{"compound": "In4Os3TcO14", "space_group": "R-3m", "method": "r²SCAN", "max. atomic moment [μB]": 1.70, "Js [T]": 0.05, "energy gain of the FM state over the most stable alternative spin configuration [meV per magnetic atom]": -32}
{"compound": "CoAl2Si", "space_group": "P212121", "method": "r²SCAN", "net magnetic moment μ [μB per atom]": 0.00}
{"compound": "NbFe2Rh3", "space_group": "P4/mmm", "method": "r²SCAN", "remark": "the magnetic order is undecided", "max. atomic moment [μB]": 3.12, "Js [T]": 0.80, "unsigned degree of spin polarisation at EF [%]": 29, "energy gain of the FM state over the most stable alternative spin configuration [meV per magnetic atom]": 0.0}
{"compound": "Ti2Ge2O5", "space_group": "P21", "method": "r2SCAN+U", "density ρ [g/cc]": 4.66, "energy relative to the most stable decomposition products [meV per atom]": 78, "density of states at the Fermi energy [per eV per atom]": 0.04}
{"compound": "Sr8Ti5Re3O24", "space_group": "Pm-3m", "method": "r2SCAN+U", "ΔHf [eV per atom]": -3.07}
{"compound": "La2VN3", "space_group": "Immm", "method": "r²SCAN", "net magnetic moment μ [μB per atom]": 0.00}
{"compound": "NbVSe4", "space_group": "P63/mmc", "method": "r2SCAN+rVV10", "mean atomic volume [Å³ per atom]": 21.4}
{"compound": "HgNiO2", "space_group": "R-3m", "system": "start: HSE06", "method": "spin-polarised G0W0 from HSE06 (with r2SCAN+U's spin-orbit coupling added)", "QP band gap Eg (G0W0/HSE06, with SOC) [eV]": 2.18, "splitting between majority- and minority-spin CBMs (HSE06-based G0W0, SOC included) [eV]": 0.00, "energy of the lowest unoccupied d state above the CBM (G0W0 on HSE06, with SOC) [eV]": 3.03}
{"compound": "SrHfSnS5", "space_group": "Cmc21", "method": "r²SCAN", "calculated bandgap [eV]": 1.15}
{"compound": "NbAs", "space_group": "Pnma", "method": "r²SCAN", "ΔHf [eV per atom]": -0.72}
{"compound": "Mn2RhPt", "space_group": "Pmmm", "method": "r²SCAN", "shear modulus G [GPa]": 88, "elastic modulus (E) [GPa]": 224}
{"compound": "Mg4HfPd15", "space_group": "P4/mmm", "method": "r²SCAN", "shear modulus G [GPa]": 47, "elastic modulus (E) [GPa]": 128}
{"compound": "Na2BeO2", "space_group": "Ibam", "method": "HSE06", "calculated bandgap [eV]": 5.48}
{"compound": "Ca2HfH8", "space_group": "P-3m1", "method": "r²SCAN", "net magnetic moment μ [μB per atom]": 0.00}
{"compound": "Fe2NiPt", "space_group": "P4/mmm", "system": "(101)-oriented surface", "method": "r²SCAN", "E_vac − EF [eV]": 4.57}
{"compound": "BiGaCl6", "space_group": "Cm", "method": "rev-vdW-DF2", "net magnetic moment μ [μB per atom]": 0.00}
{"compound": "Tl4SnS4", "space_group": "C2/m", "system": "(10-1) surface", "method": "r2SCAN+rVV10", "surface energy σ [J m⁻²]": 0.28}
{"compound": "Al2MoSe4", "space_group": "P1", "method": "r2SCAN+rVV10", "density ρ [g/cc]": 4.77, "energy relative to the most stable decomposition products [meV per atom]": 58, "atomisation energy per atom [eV per atom]": 4.29}
{"compound": "Heusler ScAu2In", "system": "(111)-oriented surface", "method": "r²SCAN", "surface energy σ [J m⁻²]": 1.07}
{"compound": "NaCd4BiAs4", "space_group": "P2/m", "method": "r2SCAN+rVV10", "bulk modulus K [GPa]": 52}
{"compound": "FeCo2Ga4", "space_group": "P4/mmm", "method": "r²SCAN", "bulk modulus K [GPa]": 124}
{"compound": "InGeTe3", "space_group": "P-31m", "method": "r2SCAN+rVV10", "ΔHf [eV per atom]": -0.27}
{"compound": "VPd2", "space_group": "Immm", "method": "r²SCAN", "mean atomic volume [Å³ per atom]": 14.4, "measured": "volume 14.18 Å³/atom (diffraction)"}
{"compound": "Cs2Ag2HgAs2", "space_group": "C2/m", "method": "HSE06", "calculated minimum direct band gap [eV]": 2.20}
{"compound": "Cu3SF", "space_group": "R32", "method": "r2SCAN+rVV10", "net magnetic moment μ [μB per atom]": 0.00}
{"compound": "MgV3O7", "space_group": "Pnma", "method": "r2SCAN+U", "remark": "the magnetic order is undecided", "max. atomic moment [μB]": 0.72, "Js [T]": 0.00, "energy gain of the FM state over the most stable alternative spin configuration [meV per magnetic atom]": 0.0}
{"compound": "SnNbO3", "space_group": "Ima2", "method": "r2SCAN+rVV10", "max. atomic moment [μB]": 0.12, "Js [T]": 0.04, "unsigned degree of spin polarisation at EF [%]": 65}
{"compound": "Cs3PrN2", "space_group": "P-421m", "method": "r²SCAN", "remark": "4f moments left out; the magnetic order is undecided", "net magnetic moment μ [μB per atom]": 0.11}
{"compound": "Tl2Hg3PoTe3", "space_group": "P-1", "method": "r2SCAN+rVV10", "mean atomic volume [Å³ per atom]": 32.7}
{"compound": "Co2Rh4Be3Al2", "space_group": "R-3m", "method": "PBEsol+DMFT at 600 K with a fixed double counting, paramagnetic", "energy gap from paramagnetic DMFT [eV]": 0.0, "mass renormalisation factor within DMFT": 1.96, "Sommerfeld coefficient γ per formula unit from DMFT [mJ/(mol K²)]": 41.1, "largest instantaneous local magnetic moment along one axis from DMFT [μB]": 1.56, "max. long-lived local moment mz (DMFT, PM phase) [μB]": 0.74}
{"compound": "Mg5VO6", "space_group": "P-3m1", "method": "r2SCAN+U", "density ρ [g/cc]": 3.95, "energy relative to the most stable decomposition products [meV per atom]": 0}
{"compound": "CuFe2Au2F14", "space_group": "P-1", "method": "HSE06", "calculated bandgap [eV]": 3.27}